Calculated properties

PbMoF6 (space group #148) | GGA-PBEsol | average DOS within approximately ±0.2 eV of the Fermi level 0.932 states/eV per atom | spin polarization P close to the Fermi level 100 % | highest spin magnetic moment among all atomic sites 1.679 Bohr magnetons
S (space group #221), at 1.5 GPa | GGA-PBEsol | bulk modulus B 104 GPa; vs expt.: S (orthorhombic, Fddd) at ambient pressure: bulk modulus = 7.7 GPa
tetragonal MoGe2 | HSE | average DOS within approximately ±0.2 eV of the Fermi level 0.068 states/eV per atom | Voigt–Reuss–Hill shear modulus 159.0 GPa | Young's modulus (Voigt–Reuss–Hill average) 372.1 GPa | C11 357.6 GPa | C12 111.8 GPa | C13 88.90 GPa
Pb2Se3 (space group #167), -1% biaxial strain in the (0001) plane | r2SCAN+rVV10 | volume 30 Å³ per atom
VFeAs2 (space group #26), spins parallel | GGA-PBEsol | calculated band-gap energy 0.0 eV
C4H4As8 (space group #14), at 2 GPa | PET-OMAD-S+D3(BJ) (machine-learned potential) | volume 15 Å³ per atom
InGa5Te3Se3 (space group #8), +1% biaxial strain in the (001) plane | HLE17 | calculated band-gap energy 1.4 eV
Ca3N2 (space group #194) | HSE12 | calculated lowest direct band-gap energy E_dir 2.711 eV; vs expt.: Ca3N2 (α, anti-bixbyite, Ia-3): band gap = 1.55 eV
Hf2Co3NiSi4 (space group C222) | SevenNet-l3i5 (machine-learned potential) (remark: without LO-TO splitting) | top zone-centre optical mode 485 cm-1
FePt3Cd2 (space group P4/mmm) | GGA-PBEsol | formation energy per atom -0.3 eV atom⁻¹
MnNi2Al3 (space group P4/mmm) | GGA-PBEsol (remark: not the ground state; without LO-TO splitting) | top zone-centre optical mode 359 cm-1
RbTiSe2 (space group #15) | PET-OMat-S (machine-learned potential) | volume 34 Å³ per atom
FeSi2 (space group Cmce), at 6 GPa | r2SCAN+rVV10 | hole eff. mass (directional harmonic avg.) 0.272 m0; vs expt.: FeSi2 (Cmce) at ambient pressure: hole mass = 0.9 m_e (multi-band fit to Udono's measured conductivity)
LiHfRhPb (space group F-43m) | HSE | mass per unit volume 12.13 g/cm^3 | nearest-neighbor distance averaged over all atoms 2.804 angstrom | lattice parameter a 6.474 angstrom | average distance from the Hf site to its 8 nearest neighbors 2.804 angstrom
Rb2Sc2Bi2Te (space group #139), on the lattice of Rb2Sc2Bi2Se | PBEsol+SOC | average DOS within approximately ±0.2 eV of the Fermi level 0.197 states/eV per atom
SrAuO2 (space group #12), -0.5% uniaxial strain along [010] | mBJ (remark: doubtful) | conduction-band effective mass 0.70 m0
CoWAs2 (space group #194) | r²SCAN | volume 15 Å³ per atom
Ti7Pb (space group #139) | r²SCAN | average DOS within approximately ±0.2 eV of the Fermi level 1.174 states/eV per atom
C14H12N2Se4 (space group #2), at 2 GPa | HSE06+D3(BJ) | calculated lowest direct band-gap energy E_dir 1.176 eV
BeCdHgSe3 (space group P3m1), +1% biaxial strain in the (0001) plane | HSE | volume 25 Å³ per atom
In5CuSe6S2 (space group #160), on the lattice of Sc5CuSe6S2 | HSE | calculated band-gap energy 0.7 eV
PtTe (space group #194), on the lattice of MgTe | GGA-PBEsol | calculated band-gap energy 0.0 eV; vs expt.: unstrained PtTe (orthorhombic): band gap = 0 eV (a metal, no gap)
ordered Mg0.25Hg0.5Zn0.25O (space group #25), on the lattice of MgCd2ZnO4 | HSE06+D3(BJ) | calculated band-gap energy 0.0 eV
Zr2MoAg (space group #123) | MACE-MPA-0 (machine-learned potential) | Voigt–Reuss–Hill shear modulus 35.39 GPa | Young's modulus (Voigt–Reuss–Hill average) 96.66 GPa | C11 189.3 GPa | C12 95.79 GPa | C13 93.60 GPa | C33 145.7 GPa
BeSnPSb (space group #9) | GGA-PBEsol | formation energy per atom -0.1 eV atom⁻¹
ordered ZnS0.5Se0.5 (space group #160), at 4.5 GPa | GLLB-SC | conduction-band effective mass 0.17 m0
C4H24Cl2N8NiO8Se4 (space group P-1), on the lattice of C4H24Cl2N8NiO8S4 | GGA-PBEsol | calculated band-gap energy 1.1 eV
gray As, -1% uniaxial strain along [1-100] | rVV10 | min. optical phonon freq. at Γ (imag. as negative) 179.8 cm-1
VWMoPd (space group #99), P4mm order with 29% unlike pairs | r²SCAN | average DOS within approximately ±0.4 eV of the Fermi level 0.660 states/eV per atom | total-energy difference E − E(ordered I4mm) -20.52 meV atom⁻¹
MgAt2 (space group #122) | r²SCAN | Debye temperature from elastic constants 82.76 K
Na2AgTl3S6 (space group #12), +2.25% biaxial strain in the (001) plane | SCAN+rVV10 | E_strain 6.569 meV atom⁻¹ | half-trace of the in-plane stress tensor (compression negative) 2.265 GPa
AlFeNi2C (space group #123) | PET-OMat-S (machine-learned potential) | C44 82.21 GPa | Poisson's ratio from the Hill-averaged bulk and shear moduli 0.305 | polycrystalline P-wave velocity 7.051 km/s | polycrystalline transverse sound velocity 3.733 km/s | Debye temperature from elastic constants 566.1 K